Calculated properties

We ran PBE on orthorhombic PrMnCo (space group Ima2) (+2.4% biaxial strain in the (001) plane) and found that its degree of spin polarisation around EF is 0.65 %, its highest spin moment of any atom is 2.441 μB, its strain energy is 13.49 meV per atom and its mean in-plane normal stress in the tension-positive convention is 1.975 GPa.

We ran r2SCAN on monoclinic Ga2AlSb3 (space group Pm) (+2% uniaxial strain along [001], other dimensions held) and found that its mean nearest-neighbor separation is 2.674 Å, its minimum distance from Sb to its nearest neighbors is 2.671 Å and its maximum first-shell bond length around antimony is 2.707 Å.

We ran LDA on hexagonal CoFe (space group P-6m2) and found that its compression modulus is 330 GPa. Measurements on CoFe (Pm-3m) find a bulk modulus of 188 GPa (300 K).

We ran RPBE on trigonal Fe3Co4Ni2Si3 (space group P-3m1) and found that its density of states within about 0.4 eV of the Fermi energy is 0.823 states/eV per atom, its degree of spin polarisation around EF is -48.75 % and its highest spin moment of any atom is 2.893 μB.

We ran PBE+D3(BJ) on hexagonal TaWS4 (space group P-6m2) (-0.8% uniaxial strain along [11-20]) and found that its cell volume per atom is 18.0 Å3/atom.

When tetragonal La6HgInC2 (space group P4/mmm) is calculated with AM05, the cell volume per atom is 27.5 Å3/atom.

When Mo3VS2Te6 (space group Pmm2) (-3% biaxial strain in the (010) plane) is calculated with rev-vdW-DF2 (remark: doubtful), the density of states within about 0.4 eV of the Fermi energy is 0.334 states/eV per atom and the strain energy is 20.59 meV per atom.

When tetragonal CsSnI3 (space group P4/mbm) is calculated with LAK, the hole eff. mass (directional harmonic avg.) is 0.084 mₑ.